Calculated properties

| Compound | Space group | Case | experimental value | Theory | Remark | Result |
|---|---|---|---|---|---|---|
| TiNbNi | Ima2 | - | - | r²SCAN | - | density of states within about 0.4 eV of the Fermi level 1.055 states/eV per atom |
| Cd$_8$S$_5$SeTe$_2$ | Pmm2 | - | - | PBEsol | - | volume 27.4 Å³ per atom |
| La$_5$NO$_2$S$_4$ | C2/m | - | a = 15.711, b = 4.097, c = 16.81 Å (single crystal, single-crystal X-ray diffraction, on the paper's own axes) | r²SCAN | - | lattice constant a 15.77 Å; lattice constant b 4.093 Å; lattice constant c 16.77 Å; density 5.430 g/cm³; mean distance to the nearest neighbour 2.573 Å; β of the conventional cell 101.0 ° |
| GaRu$_3$Sc$_4$(10$\bar{1}$0) slab | R$\bar{3}$m | film 3.9 angstroms in thickness | - | PBEsol | - | surface energy 1.84 J/m² |
| 2H-molybdenum(IV) telluride | - | substitutional Mn on the Mo site, 1 in every 8 substituted | - | r²SCAN | doubtful: it includes the strain energy of another functional's geometry | substitution energy 0.97 eV |
| Ca$_2$CrN$_3$(100) slab | P$\bar{1}$ | film 14.1 angstroms in thickness | - | optB86b-vdW | - | electron affinity 2.05 eV |
| Au$_5$Cu$_4$ | - | (001) slab, ~7 Å thick, outermost Au replaced by Ag | - | r²SCAN | - | work function 4.18 eV |
| NiO$_2$Te | R$\bar{3}$m | neutral vacant O site, supercell size: 32 atoms | - | r²SCAN | - | density of states within about 0.4 eV of the Fermi level 0.331 states/eV per atom; spin polarisation near the Fermi level 2.64 %; net spin moment of the cell 1.221 μB; largest spin moment on one atom 1.632 μB |